Benchmark for RbMnSe2 (I-4m2)

### Lattice constant a
| source | value | notes |
|---|---|---|
| r²SCAN | 3.971 Å | calculated |
| expt. | 4.266 Å | diffraction |

### Lattice constant c
| source | value | notes |
|---|---|---|
| r²SCAN | 14.41 Å | calculated |
| expt. | 14.033 Å | diffraction |